Calculations on Br$_2$Cs$_3$N$_6$Rb (space group P4) with SCAN+rVV10 (remark: doubtful) yield a m$_h$* (harmonic average over directions) of 2.967 m₀.

With PET-OMat-S (machine-learned potential), we obtain for AgAuCaGe$_2$ (space group I-4m2) a lowest q = 0 optical phonon frequency ν$_{opt}$ (minus sign if imaginary) of 52.70 cm-1.

With EAM (force field), we obtain for Al$_2$MoNi (space group Fm-3m) (+3% biaxial strain in the (001) plane, other dimensions held) an energy relative to the unstrained structure of 12.96 meV per atom and an average of the two in-plane principal stresses (tension taken as positive) of 4.210 GPa.

With LDA, we obtain for CoInTi$_2$ (space group F-43m) a density of states within about 0.2 eV of the Fermi energy of 0.975 states/eV per atom, an average electron speed at the Fermi level of 1.406 10⁵ m/s, a spin polarization P close to the Fermi level of 82.27 % and a highest spin moment of any atom of 1.105 μB.

Calculations on NaSnIrH6 (space group P3m1) with r²SCAN yield a ρ of 5.494 g/cm3, an average nearest-neighbor distance ⟨d$_{NN}$⟩ of 1.832 Å, a lattice constant a of 4.821 Å, a c of 5.105 Å and a mean bond length between the Sn site and its 15 nearest neighbours of 2.752 Å.

With WC, we obtain for chalcopyrite magnesium silicon arsenide (space group I-42d) (-3% biaxial strain in the (110) plane) a calculated direct gap E$_g$,dir of 0.861 eV. Measurements on unstrained MgSiAs2 (I-42d) find a band gap of 1.83 eV.

Calculations on InGaAl2Sb4 (space group P-4m2) (at 3 GPa) with r²SCAN yield a mean atomic volume of 29.2 Å3/atom.

With r²SCAN, we obtain for Ba$_2$SnTe$_3$ (space group C2/m) a mean atomic volume of 40.2 Å3/atom.

With AM05, we obtain for Sc6BiSb2S3 (space group C2/m) an E$_f$ of -1.39 eV per atom.

With HISS+SOC, we obtain for AuInSn$_2$ (space group P4mm) (remark: doubtful: it relaxed to a cell whose proportions differ from the given one's by over 8%) a calculated electronic band gap of 0.00 eV.

Calculations on 8H-silicon carbide (at 7.5 GPa) with r²SCAN (remark: without LO-TO splitting) yield a highest Γ-point phonon frequency of 996 cm-1. When SiC (3C (zinc blende), F-43m) at ambient pressure is measured, the highest zone-centre phonon is 797.5 cm⁻¹ (292 K, FTIR reflectance).

Calculations on AuBa$_2$CuO$_4$ (space group P4/mmm) with MACE-MPA-0 (machine-learned potential) (remark: without LO-TO splitting) yield a highest Γ-point phonon frequency of 536 cm-1.